Computed values

Crystal & Symmetry & System & measured & Method & Remark & Result \\
\hline
Ag1 N2 P1 & I$\bar{4}$2d, tetragonal & - & - & TM & - & calculated smallest valence-to-conduction band gap at the same k-point 2.712 eV \\
Cr1 Fe1 Ni3 Pd1 & R3m, rhombohedral & - & - & AM05 & not the ground state; doubtful: it includes the strain energy of another functional's geometry & formation energy from the elements 0.16 eV atom⁻¹ \\
Cd4 S1 Te3 & Amm2, orthorhombic & - & - & r2SCAN meta-GGA & without LO-TO splitting & highest phonon wavenumber at q = 0 (without LO–TO splitting) 238 cm^-1 \\
Hf1 N2 Sc2 & Immm, orthorhombic & - & - & DFT (PBEsol) & - & minimum optical phonon frequency ω$_{min}$ at the Γ point (imaginary modes negative) 160.4 cm^-1 \\
MnFe2Ge3 & Cmmm & - & - & HSE03 & - & net magnetization 1.41 μB/atom \\
Ag2 La1 Mg1 Zn2 & P$\bar{3}$m1, trigonal & - & - & HSE06 hybrid DFT & without LO-TO splitting & highest phonon wavenumber at q = 0 (without LO–TO splitting) 199 cm^-1 \\
Ag1 As1 Li2 S4 & I$\bar{4}$2m, tetragonal & +3% biaxial strain in the (100) plane & - & r2SCAN meta-GGA & - & E$_{strained}$ − E$_{unstrained}$ 4.676 meV per atom; avg. in-plane stress (+ = tension) 1.190 GPa \\
Si7 Sn1 & Pmm2, orthorhombic & at 1 GPa & - & HSE12 & - & calculated smallest valence-to-conduction band gap at the same k-point 1.130 eV \\
La2Sb & P4/nmm & - & La2Sb (I4/mmm): volume = 32.32 Å³/atom (diffraction) & DFT (PBEsol) & - & average volume per atom 31.7 Å³ per atom \\
Li2 Sr1 Te2 & P$\bar{3}$m1, trigonal & - & - & DFT (PBEsol) & - & minimum optical phonon frequency ω$_{min}$ at the Γ point (imaginary modes negative) 71.61 cm^-1; average lattice thermal conductivity at 300 K 6.258 W/(m K); κ$_{lat}$ ⊥ c at 300 K 6.524 W/(m K); κ$_{L}$,c(300 K) 5.728 W/(m K); κ$_{l}$,avg (300 K, no isotope scattering) 6.570 W/(m K); ⟨ε$_{∞}$⟩ 5.670 \\
Al4 As1 P2 Sb1 & Pmm2, orthorhombic & - & - & PET-MAD-S 1.6 (machine-learned potential) & doubtful & average lattice thermal conductivity at 300 K 35.15 W/(m K); κ$_{l}$,avg (300 K, no isotope scattering) 35.68 W/(m K) \\
quartz-type GeO$_{2}$ & - & +3% biaxial strain in the (0001) plane & unstrained GeO2 (P42/mnm): electronic permittivity = 4.1 (in the basal plane); unstrained GeO2 (hexagonal, P3121): size of the birefringence = 0.04; unstrained GeO2 (quartz, P3121): refractive index = 1.735 & r²SCAN+D3(BJ) & - & minimum optical phonon frequency ω$_{min}$ at the Γ point (imaginary modes negative) 112.7 cm^-1; ⟨ε$_{∞}$⟩ 2.904; directionally averaged long-wavelength refractive index 1.704; double refraction (n$_{e}$ − n$_{o}$) 0.012 \\
β-GaN & - & at 4 GPa & GaN (P63mc) at ambient pressure: volume = 11.52 Å³/atom (diffraction) & PET-OMat-S (machine-learned potential) & - & average volume per atom 11.5 Å³ per atom \\
Al2 In2 P3 Sb1 & R3m, rhombohedral & +2% biaxial strain in the (11-20) plane & - & DFT (PBEsol) & - & average volume per atom 25.6 Å³ per atom \\
F6 Mo1 Rb1 & R$\bar{3}$, rhombohedral & - & - & r2SCAN meta-GGA & - & average volume per atom 16.0 Å³ per atom \\
La1 Na2 S3 Sc1 Se1 & Pm, monoclinic & - & - & r2SCAN meta-GGA & - & minimum optical phonon frequency ω$_{min}$ at the Γ point (imaginary modes negative) 66.80 cm^-1; ⟨ε$_{∞}$⟩ 5.311; directionally averaged long-wavelength refractive index 2.305 \\
Al1 As1 Ga3 N3 & P3m1, trigonal & +2.4% shear strain between [1-100] and [11-20] & - & r2SCAN meta-GGA & - & minimum optical phonon frequency ω$_{min}$ at the Γ point (imaginary modes negative) 62.74 cm^-1 \\
Ca1 Mg1 O6 Pt2 & R3, rhombohedral & - & - & MACE-MPA-0+D3(BJ) (machine-learned potential) & without LO-TO splitting & highest phonon wavenumber at q = 0 (without LO–TO splitting) 588 cm^-1 \\
Mn2OsSi & Pmmm & -1.2% biaxial strain in the (100) plane & - & DFT-LDA & - & N(E) within ~0.2 eV of E$_{F}$ 0.792 states/eV per atom; Fermi velocity averaged over the Fermi surface 2.201 10⁵ m/s; electron spin polarization in an energy window around E$_{F}$ 61.42 %; largest single-site spin moment (m$_{max}$) 2.356 μB \\
Br6 P1 Rb1 & C2/m, monoclinic & - & - & r2SCAN meta-GGA & without LO-TO splitting & highest phonon wavenumber at q = 0 (without LO–TO splitting) 351 cm^-1 \\
Ge1 Hf1 O8 Zr2 & P$\bar{4}$2m, tetragonal & - & - & DFT (PBEsol) & - & formation energy from the elements -3.10 eV atom⁻¹ \\
Ba2BiSbO6 & C2/m & +2% uniaxial strain along [100] & unstrained Ba2BiSbO6 (C2/m): volume = 15.54 Å³/atom (diffraction) & PET-OMat-S (machine-learned potential) & - & average volume per atom 16.4 Å³ per atom \\
Ga1 In1 Pd1 Ru1 & Pmmm, orthorhombic & - & - & BEEF-vdW & - & average volume per atom 16.2 Å³ per atom \\
Eu2 Fe1 H6 & Fm$\bar{3}$m, cubic & - & - & DFT (PBEsol) & - & unit cell dimension a 7.122 Å; volumetric mass density 6.726 g/cm^3; average nearest-neighbor distance ⟨d$_{NN}$⟩ 1.817 Å; d$_{min}$(Fe–first shell) 1.615 Å; longest Fe–neighbour distance in the first coordination sphere 1.615 Å \\
Lu1 Nb1 O4 & F$\bar{4}$3m, cubic & - & - & PBEsol+D3(BJ)-ATM & doubtful & orientationally averaged effective hole mass (harmonic average) 1.894 m₀ \\
C4 Ge3 Sn3 & R3m, rhombohedral & - & - & DFT (PBEsol) & - & calculated band gap E$_{g}$ 0.00 eV \\
Ga1 K1 O2 & Pna2$_{1}$, orthorhombic & - & - & DFT (PBEsol) & - & bulk modulus B 65 GPa \\
Br6 Cu1 Hf1 Li1 & R3, rhombohedral & +1.5% shear strain between [1-100] and [0001] & - & PET-OMat-S+D3(BJ) (machine-learned potential) & without LO-TO splitting & highest phonon wavenumber at q = 0 (without LO–TO splitting) 257 cm^-1 \\
Al2 As1 Bi3 Ga1 In1 & Pm, monoclinic & - & - & r2SCAN meta-GGA & without LO-TO splitting & highest phonon wavenumber at q = 0 (without LO–TO splitting) 308 cm^-1 \\
Co2 Mo1 Ta3 & Fmm2, orthorhombic & - & - & LDA (VWN) & - & calculated band gap E$_{g}$ 0.00 eV \\
Hf4TaW3Si4 & I-42m & -2.25% biaxial strain in the (001) plane & - & HISS & - & E$_{strained}$ − E$_{unstrained}$ 25.51 meV per atom; avg. in-plane stress (+ = tension) -11.35 GPa \\
Ag3 Pd4 & I4/mmm, tetragonal & - & - & r2SCAN meta-GGA & - & minimum optical phonon frequency ω$_{min}$ at the Γ point (imaginary modes negative) 51.08 cm^-1 \\